DFT results

[MACE-MPA-0 (machine-learned potential)] monoclinic MgLa2ZrO6 [C2/m] (remark: without LO-TO splitting): highest Γ-point phonon frequency = 663 cm-1
[WC] tetragonal Ag2PS4 [I-42m]: mean density of states in a window of roughly ±0.2 eV centred on EF = 0.539 states/eV per atom
[rVV10] monoclinic ordered WSe0.25Te1.75 [Cm], uniaxial [001] strain of +1.6% (remark: without LO-TO splitting): highest Γ-point phonon frequency = 244 cm-1
[DFT (r2SCAN)] trigonal Cd2HgZn3Te6 [P3m1]: theoretical smallest direct gap = 0.834 eV
[optB86b-vdW] rhombohedral MgZr2N [R3m]: mean density of states in a window of roughly ±0.2 eV centred on EF = 0.691 states/eV per atom, average vF = 3.212 10⁵ m/s
[hybrid DFT (HSE06)] hexagonal PbTe [P63/mmc]: theoretical band gap = 0.4 eV [observed: PbTe (phase not stated): band gap = 0.3 eV (thermal gap from high-temperature conductivity, approximate, intrinsic conductivity slope)]
[DFT (r2SCAN)] Cs3LiMoWO8 [P3m1] (remark: doubtful): orientationally averaged effective hole mass (harmonic average) = 7.907 m_e
[DFT (PBEsol)] orthorhombic Ga4BSb5 [Imm2]: bulk modulus = 58 GPa
[r2SCAN+D4] Ba4As2HBr [R-3m], +1.5% biaxial strain in the (0001) plane: atomic volume = 35 A^3/atom
[HISS] rock-salt YN, under biaxial strain of +0.5% in the (001) plane: theoretical smallest direct gap = 2.108 eV, strain energy = 0.876 meV atom⁻¹, mean in-plane stress σ∥ (positive = tensile) = 1.903 GPa [observed: unstrained YN (Fm-3m): smallest direct gap = 1.45 eV (powder, optical absorption edge)]
[HISS] tetragonal MnTlAl2 [I4/mmm] (remark: not the ground state): lowest zone-centre optic mode frequency (negative when imaginary) = 68.79 cm-1
[hybrid DFT (HSE06)] PdCd2 [P-3m1]: ΔEf = -0.3 eV atom⁻¹